DFT results

TaNb2Co8Al (space group R3m), ↑↓↑↓ spin stacking of (11-20) planes
functional: WC
remark: doubtful: it includes the strain energy of another functional's geometry
energy difference ΔE relative to the calculation started from ferromagnetic (FM) order: 0.14 meV per Co atom

KBaGeO3F (space group P-6m2)
functional: SevenNet-0 (machine-learned potential)
V/N: 22.3 Å^3/atom

ReSSe (space group Cm)
functional: r2SCAN+D3(BJ)
V/N: 19.1 Å^3/atom

Ni5Au3In4 (space group P3m1)
functional: r2SCAN-L
ΔE_f: -0.01 eV per atom

Mg5Pd4Pt (space group P4/mmm)
functional: LDA
remark: doubtful
average DOS within approximately ±0.2 eV of the Fermi level: 0.282 states/eV per atom

TiMoNiCo5 (space group Pmm2)
functional: PBEsol
remark: doubtful
R at 589 nm: 65.13 %
index of refraction at 589 nm: 4.518
589 nm extinction coefficient: 4.624
index of refraction at 193 nm: 0.813
193 nm extinction coefficient: 2.282

C3H6Cl6Si3 (space group P-1), under 0.5 GPa
functional: rev-vdW-DF2
remark: doubtful
m_e*: 2.84 m_0

C4H6N6O3 (space group C2/c), under 4 GPa
functional: r2SCAN+D3(BJ)
remark: doubtful
hole effective mass (harmonic mean over directions): 3.122 m_0

Li2SnTe3 (space group Cm), atomic ordering with Cm symmetry
functional: PBEsol+D3(BJ)
remark: doubtful: it includes the strain energy of another functional's geometry
relative energy vs. Imm2 ordering: 75.59 meV atom⁻¹

C4MnNS5 (space group C2/c)
functional: rVV10
mass per unit volume: 1.898 g/cm^3
average nearest-neighbour interatomic distance: 1.566 Å
a: 12.61 Å
lattice constant b: 6.920 Å
lattice constant c: 11.32 Å
lattice angle β of the conventional cell: 100.8 °

Mg2SiO4 (space group P-3m1), -0.75% uniaxial strain parallel to [1-100]
functional: PBEsol
median energy of optical transitions: 11.83 eV
energy difference ΔE with respect to the unstrained lattice: 0.309 meV atom⁻¹
uniaxial stress (tension positive): -1.076 GPa

CsPtO6I (space group P312)
functional: PBEsol
m_e*: 1.39 m_0

Ta2Se3 (space group P2_1/m), under biaxial strain of -0.75% in the (100) plane
functional: HSE06
V/N: 19.8 Å^3/atom

LaZn2GaAl (space group Imm2)
functional: PBEsol
V/N: 19.2 Å^3/atom

Hf5Mo4Fe (space group P4/mmm)
functional: SevenNet-l3i5 (machine-learned potential)
V/N: 17.8 Å^3/atom

Ag3In2 (space group C2/m)
functional: PBEsol
lowest optical phonon frequency at Γ (imaginary shown as negative): -29.85 cm^-1

V2MoGe2 (space group P4/mbm)
functional: r2SCAN+D3(BJ)-ATM
V/N: 14.2 Å^3/atom

gamma-Ti3O5 (space group C2/c), +4.5% shear strain between [010] and [100]
functional: PBEsol
remark: doubtful: the average over energy may be far from the value at the Fermi level itself, and can even change the other way
average DOS within approximately ±0.4 eV of the Fermi level: 0.695 states/eV per atom

Sr3V2O8 (space group C2), under biaxial strain of -1.6% in the (001) plane
functional: HSE06
computed band gap E_g: 5.24 eV
measured: unstrained Sr3V2O8 (R-3m): band gap = 3.45 eV (powder, 295 K, UV-visible diffuse reflectance)

Hf2Sn (space group I4/mmm), under biaxial strain of +3% in the (001) plane, other dimensions fixed
functional: PBEsol
⟨v_F⟩: 3.341 10⁵ m/s
energy difference ΔE with respect to the unstrained lattice: 31.33 meV atom⁻¹
mean biaxial stress (tension positive): 7.358 GPa

WMoCo (space group Imm2)
functional: r2SCAN
V/N: 14.1 Å^3/atom

Ge2H6O2S (space group Cmcm), -2.25% uniaxial strain parallel to [010]
functional: rVV10
energy difference ΔE with respect to the unstrained lattice: 0.468 meV atom⁻¹
uniaxial stress (tension positive): -0.490 GPa

tetragonal zircon BiVO4 (space group I41/amd)
functional: PBEsol
C13: 89.16 GPa
C33: 284.5 GPa
C44: 35.32 GPa
Poisson's ratio (Voigt–Reuss–Hill average): 0.362
polycrystalline longitudinal elastic wave velocity v_l: 5.224 km/s
transverse elastic wave velocity in the polycrystal: 2.429 km/s

Sn4GeSiC2 (space group Pm), under 8 GPa
functional: HSE06
computed band gap E_g: 0.00 eV

CrRh2Ge (space group I4/mmm)
functional: HSE06
highest spin magnetic moment among all atomic sites: 3.187 Bohr magnetons

Hg2SnS2Te (space group I4/mmm)
functional: PET-MAD-S 1.6 (machine-learned potential)
C44: 14.25 GPa
Poisson's ratio (Voigt–Reuss–Hill average): 0.337
polycrystalline longitudinal elastic wave velocity v_l: 3.081 km/s
transverse elastic wave velocity in the polycrystal: 1.527 km/s
Debye temperature from elastic constants: 173.8 K

ScGa2N3 (space group Amm2)
functional: HLE16
m_e*: 0.19 m_0

ordered Mg0.5Zn0.5Se (space group I-42d)
functional: HSE06
ΔE_f: -1.13 eV per atom

SnTaMoS6 (space group P3m1)
functional: PBEsol+DMFT
maximum PM-phase persistent d-shell moment: 0.253 Bohr magnetons
largest instantaneous d-electron local moment: 1.855 Bohr magnetons
quasi-particle mass in units of the bare band mass: 1.088

Nb2VMo (space group P4/mmm)
functional: r2SCAN
remark: without LO-TO splitting
highest phonon wavenumber at q = 0 (without LO–TO splitting): 263 cm^-1

Cu2HgGeSe2Te2 (space group P1)
functional: r2SCAN
mass per unit volume: 6.514 g/cm^3
average nearest-neighbour interatomic distance: 2.489 Å
a: 7.137 Å
lattice constant b: 7.166 Å
lattice constant c: 8.497 Å

MnCo2Ni (space group I-4m2)
functional: LDA
C12: 203.5 GPa
C13: 203.8 GPa
C33: 416.3 GPa
C44: 198.9 GPa
highest spin magnetic moment among all atomic sites: 1.441 Bohr magnetons
magnetocrystalline anisotropy energy (MAE, easy axis positive): -0.007 meV atom⁻¹